Crystal; Space group; Case; Functional; Remark; Result; lab value
Cu2NiSn; No. 6; under +4.5% shear between [001] and [010]; DFT-LDA; -; "mean distance to the nearest neighbour 2.534 Å; shortest distance from Ni to its first shell of neighbours 2.524 Å; longest distance from Ni to its first shell of neighbours 2.801 Å"; -
wurtzite CdSe; -; -; DFT-LDA; -; volume 27.6 Å³/atom; volume = 28.05 Å³/atom (diffraction)
Li2ZnFeF7; Ima2; -; r2SCAN meta-GGA; -; magnetic moment 0.00 μB/atom; -
α-ZrSi; -; biaxially strained by -0.75% in the (010) plane; DFT (PBE); -; "lattice constant a 6.965 Å; lattice constant b 3.826 Å; lattice constant c 5.282 Å; density 5.630 g/cm³; mean distance to the nearest neighbour 2.608 Å; shortest distance from Si to its first shell of neighbours 2.477 Å"; "ZrSi (Pnma): a = 6.993, b = 3.784, c = 5.3 Å (powder, Debye-Scherrer XRD, on the paper's own axes); unstrained ZrSi (B27 orthorhombic, Pnma): density = 5.56 g/cm³"
AuAgZn2; No. 225; -; DFT (PBEsol); -; "lattice constant a 6.240 Å; density 11.91 g/cm³; mean distance to the nearest neighbour 2.702 Å"; a = 6.296 Å (L2_1 Cu2MnAl type, slow cooled to room temperature)
IrMoO5; No. 51; under +2.4% shear between [001] and [010]; r2SCAN meta-GGA; -; longest distance from O to its first shell of neighbours 2.337 Å; -
Zn4InScO7; P63/mmc; -; SevenNet-0 (machine-learned potential); -; "shear modulus (Hill average) 44.22 GPa; Young's modulus (Hill average) 119.9 GPa; elastic constant C11 210.7 GPa; elastic constant C12 131.5 GPa; elastic constant C13 88.16 GPa; elastic constant C33 210.3 GPa"; -
Sn2NbSe3Te3; No. 156; -; DFT-LDA; -; density of states within about 0.2 eV of the Fermi level 0.594 states/eV per atom; -
B-Ta2O5; C2/c; +6.75% shear strain between [001] and [010]; r2SCAN meta-GGA; -; "mean distance to the nearest neighbour 1.886 Å; shortest distance from Ta to its first shell of neighbours 1.826 Å; longest distance from Ta to its first shell of neighbours 2.301 Å"; -
Mo; No. 229; -; DFT (PBEsol); -; volume 15.4 Å³/atom; volume = 15.57 Å³/atom (diffraction)
La2ReO5; No. 87; ε_[110] = -1.5%, uniaxial; PET-OMAD-S (machine-learned potential); -; "energy relative to the unstrained cell 1.195 meV/atom; uniaxial stress, positive in tension -1.580 GPa"; -
BaMnS3; P63/mmc; spins ferromagnetic; r2SCAN meta-GGA; -; magnetic moment 0.60 μB/atom; -
WMo; Cmmm; +1% uniaxial strain along [001]; DFT (PBEsol); -; lowest optical phonon at the zone centre (negative if imaginary) 139.3 cm⁻¹; -
t-Te; -; -; r2SCAN+D3(BJ); without LO-TO splitting; highest zone-center phonon 137 cm-1; highest zone-centre phonon = 140 cm⁻¹ (trigonal, 300 K, Raman scattering)
WO3; Pm-3m; -2% uniaxial strain along [001]; MACE-MPA-0 (machine-learned potential); -; "energy relative to the unstrained cell 10.22 meV/atom; uniaxial stress, positive in tension -11.74 GPa"; -
ZnSe; P63mc; on the lattice of ZnS; MACE-MPA-0+D3(BJ) (machine-learned potential); without LO-TO splitting; highest zone-center phonon 283 cm-1; unstrained ZnSe (zinc blende, F-43m): highest zone-centre phonon = 205 cm⁻¹ (powder, 300 K, Raman scattering)
ordered Sn0.5Ge0.5S2; No. 65; -; DFT (PBE); -; "density 3.951 g/cm³; mean distance to the nearest neighbour 2.460 Å; lattice constant a 8.551 Å; lattice constant b 8.563 Å; lattice constant c 3.668 Å; mean distance from the S site to its 3 nearest neighbours 2.520 Å"; -
CuInSe2; No. 115; -; optB88-vdW; -; volume 26.1 Å³/atom; CuInSe2 (I-42d): volume = 24.30 Å³/atom (293 K, diffraction)
In3AlP4; R3m; -1% biaxial strain in the (0001) plane; GFN1-xTB (tight binding); -; "energy relative to the unstrained cell 2.036 meV/atom; mean in-plane stress, positive in tension -1.280 GPa"; -
B2AsSb; No. 115; -; DFT (PBE); -; "lattice constant a 3.561 Å; lattice constant c 5.059 Å; density 5.651 g/cm³; mean distance to the nearest neighbour 2.156 Å; shortest distance from Sb to its first shell of neighbours 2.244 Å; longest distance from Sb to its first shell of neighbours 2.244 Å"; -
K3Sb; No. 194; -; DFT (PBE); without LO-TO splitting; highest zone-center phonon 129 cm-1; -
MgNb2O6; No. 65; -; DFT (PBEsol); -; volume 11.4 Å³/atom; MgNb2O6 (Pbcn): volume = 11.31 Å³/atom (diffraction)
rock salt GeSe; -; -; PBE+SOC; -; bulk modulus 59 GPa; GeSe (Pnma): bulk modulus = 37.9 GPa
ordered LiCl0.8Br0.2; No. 139; external pressure of 16 GPa; PBE+D3(BJ); -; hole mass (harmonic mean over directions) 0.740 m_e; -
La2PbHfO6; No. 148; -; SevenNet-0 (machine-learned potential); -; "shear modulus (Hill average) 37.60 GPa; Young's modulus (Hill average) 98.03 GPa; elastic constant C11 181.1 GPa; elastic constant C12 100.1 GPa; elastic constant C13 34.33 GPa; elastic constant C33 105.6 GPa"; -
hexagonal InGaO3; -; ε_[0001] = +3%, uniaxial; DFT (PBEsol); -; "lattice constant a 3.300 Å; lattice constant c 12.43 Å; density 6.588 g/cm³; mean distance to the nearest neighbour 2.005 Å; shortest distance from O to its first shell of neighbours 1.906 Å; longest distance from O to its first shell of neighbours 2.200 Å"; unstrained InGaO3 (P63/mmc): a = 3.31, c = 12.039 Å (database record of J. Inorg. Nucl. Chem. 30)
Ga2AlPAs2; No. 156; ε_[0001] = -2.4%, uniaxial; PBE0@PBE; -; calculated band gap 2.11 eV; -
ordered Si0.5Ge0.5; No. 53; biaxially strained by -2% in the (001) plane; r2SCAN meta-GGA; -; lowest optical phonon at the zone centre (negative if imaginary) 78.95 cm⁻¹; -
NiPtAg2Au4; No. 123; -; DFT (PBEsol); -; density of states within about 0.4 eV of the Fermi level 0.508 states/eV per atom; -
Sb2Se3; P61; on the lattice of In2Se3; DFT (PBEsol); -; "mean distance to the nearest neighbour 2.620 Å; mean distance from the Sb site to its first shell of neighbours 2.796 Å"; -
ordered In0.5Al1.5O3; No. 8; -; HSE06@PBE; -; calculated smallest direct gap 5.040 eV; -
HgPI; No. 160; -; PBE+D3(BJ); -; volume 30.6 Å³/atom; -